{"formula": "tetragonal In₂GaAs₃", "sg": "I4̄m2, no. 119", "xc": "DFT (PBEsol)", "volume per atom [Å³ per atom]": 26.3}
{"formula": "alpha-Ti", "sg": "P63/mmc", "case": "-2.4% biaxial strain in the (10-10) plane", "experiment": "unstrained Ti (P63/mmc): volume 17.66 Å³/atom (diffraction)", "xc": "PET-MAD-S 1.6 (machine-learned potential)", "volume per atom [Å³ per atom]": 17.1}